DFT results

## Mn2ReB [Cmcm, no. 63]
r2SCAN meta-GGA results
volume: 11.0 Å³ per atom

## Al4Ga3InI16 [P2, no. 3]
HSEsol results
calculated band gap: 3.51 eV

## CaGa4O7 [C2/c]
r²SCANh results
volume: 13.4 Å³ per atom
measured: volume 13.36 Å³/atom (diffraction)

## stannite CuZn2GaSe4 [I-42m]
r2SCAN meta-GGA results
density: 5.41 g/cm³
energy above competing phases: 4 meV/atom
cohesive energy: 3.18 eV/atom

## AlLaTeO6 [P312, no. 149], temperature: 300
HSE06 hybrid DFT results
lattice thermal conductivity in its best direction at 300 K by the Boltzmann equation in HSE06: 9.03 W/(m K)
mean lattice thermal conductivity with one isotope of each element at 300 K by the Boltzmann equation in HSE06: 8.52 W/(m K)
share of the heat-carrying phonons' scattering that is by four-phonon collisions at 300 K by the Boltzmann equation in HSE06: 4.0 %
free path beyond which half of the heat is carried at 300 K by the Boltzmann equation in HSE06: 30.8 nm
lattice thermal conductivity along a at 300 K by the Boltzmann equation in HSE06: 9.03 W/(m K)
lattice thermal conductivity along b at 300 K by the Boltzmann equation in HSE06: 9.03 W/(m K)

## Zr4O5N2 [I4cm, no. 108]
r2SCAN meta-GGA results
lattice thermal conductivity along a at 300 K by the Boltzmann equation in r2SCAN: 6.56 W/(m K)
lattice thermal conductivity along b at 300 K by the Boltzmann equation in r2SCAN: 6.56 W/(m K)
lattice thermal conductivity along c at 300 K by the Boltzmann equation in r2SCAN: 7.06 W/(m K)
free path beyond which half of the heat is carried at 300 K by the Boltzmann equation in r2SCAN: 87.6 nm
mean lattice thermal conductivity with one isotope of each element at 300 K by the Boltzmann equation in r2SCAN: 6.76 W/(m K)
share of the heat-carrying phonons' scattering that is by four-phonon collisions at 300 K by the Boltzmann equation in r2SCAN: 4.4 %

## CoAl4Ge [I4/mcm]
DFT (PBEsol) results
bulk modulus: 104 GPa

## mercury(II) metavanadate (HgV2O6) [C2/m, no. 12]
r²SCAN+U results
net magnetic moment: 0.00 μB per atom

## BiLi3Te [I4/mmm, no. 139]
r²SCAN+rVV10 results
shear modulus: 11 GPa
Young's modulus: 30 GPa

## Nb3TiLaSr3O12 [R-3m, no. 166]
r2SCAN meta-GGA results
contrast of the reflectance between polarisations at 633 nm: 5 points
mean ε2 of the transitions between bands from 800 to 2500 nm: 3.8
mean absorption of a small sphere in water from 700 to 1350 nm: 35.3 μm² per μm³
mean absorption of a small sphere in water from 400 to 700 nm: 21.4 μm² per μm³

## scandium(III) sulfide (Sc2S3) [R-3c, no. 167]
r²SCAN+rVV10 results
formation energy: -2.18 eV per atom
measured: Sc2S3 (Fddd): formation enthalpy -1171.5 kJ/mol (298 K)

## Co5Mn6Ge(100) surface [Cmmm, no. 65]
r2SCAN meta-GGA results
surface energy: 2.17 J/m²

## Au5Si3 [C2/m], start: r²SCAN
G₀W₀@r²SCAN results
lifetime of electrons at 2 eV by G0W0: 13.3 fs
inelastic mean free path of electrons at 2 eV by G0W0: 8.1 nm
lifetime of holes at 2 eV by G0W0: 11.9 fs
inelastic mean free path of holes at 2 eV by G0W0: 4.1 nm
inelastic mean free path of electrons at 5 eV by G0W0: 1.8 nm

## monoclinic ruthenium tetraphosphide
HSE06 hybrid DFT results
calculated least direct gap: 1.62 eV
measured: band gap 0.38 eV (r, CdP4 type, powder, 300 to 500 K, thermal gap, twice the resistivity activation energy, resistivity vs temperature)

## LaGeBO5 [P31]
HSE06 hybrid DFT results
calculated least direct gap: 6.10 eV

## Ra4Ba2Hf5TiO18 [Amm2]
r2SCAN meta-GGA results
bulk modulus: 159 GPa